Simulation summary

With r2SCAN+D3(BJ)-ATM, we obtain for KYS2 [R-3m] a lowest optical phonon at the zone centre (negative if imaginary) of 111.5 cm⁻¹, a mean electronic relative permittivity of 4.456, a long-wavelength refractive index (mean over directions) of 2.111 and a birefringence (extraordinary less ordinary index) of -0.245.
With PBEsol, we obtain for Pd1 W4 [Fmmm] a lowest optical phonon at the zone centre (negative if imaginary) of -66.89 cm⁻¹.
Calculations on Co4N [Pm-3m] (-3% biaxial strain in the (111) plane) with PBEsol yield a volume of 10 Å³/atom.
With LDA, we obtain for Cu1 N2 P1 [I-42d] (remark: without LO-TO splitting) a highest zone-center phonon frequency of 991 cm-1.
With HSE06+D3(BJ), we obtain for Al2 S1 Se2 [Cm] a bulk modulus of 48 GPa.
With PET-OMat-S (machine-learned potential), we obtain for As4 Hg1 Mg1 Sn2 [I-4] a formation energy of -0.2 eV/atom.
Calculations on Cd1 Se2 Zn1 [P-4m2] (+2% biaxial strain parallel to (001)) with HSE06 yield a calculated smallest direct gap of 1.823 eV. As measured, unstrained Cd1 Se2 Zn1 (alloy, F-43m) has a band gap of 2.1 eV (experimental value quoted from Adachi's 2009 compilation).
With PBEsol, we obtain for La2 Pt1 Se1 [R-3m] a formation energy of -1.5 eV/atom.
With SevenNet-0 (machine-learned potential), we obtain for Al1 Ca2 F8 [C2/m] (sheared by +1.5% between the [100] and [010] axes) (remark: without LO-TO splitting) a highest zone-center phonon frequency of 543 cm-1.
With r2SCAN, we obtain for InGaTlSb3 [Cc] a volume of 34 Å³/atom.
Calculations on Hf1 Mo2 Ta1 [P4/mmm] with PBEsol yield an elastic Debye temperature of 243.8 K.
Calculations on Au2Ge2BiSb [Pm] (+1% uniaxial strain along [001], other dimensions held) with HSE06 (remark: doubtful: it relaxed to a cell whose proportions differ from the given one's by over 8%) yield a density of states within about 0.2 eV of the Fermi level of 0.402 states/eV per atom, an energy relative to the unstrained cell of 0.689 meV/atom and a uniaxial stress, positive in tension of 0.752 GPa.
Calculations on In3 Ta1 [I4/mmm] with r2SCAN (remark: without LO-TO splitting) yield a highest zone-center phonon frequency of 164 cm-1.
With SCAN0, we obtain for Bi1 I1 Pb2 [R-3m] a calculated band gap of 0.5 eV.
With HSE06, we obtain for Ag1 Al1 Hg2 Se4 [I-42m] a mean electron effective mass of 0.09 m_e.
With MACE-MPA-0 (machine-learned potential), we obtain for Zn2PbO4 [Fd-3m] a volume of 13 Å³/atom.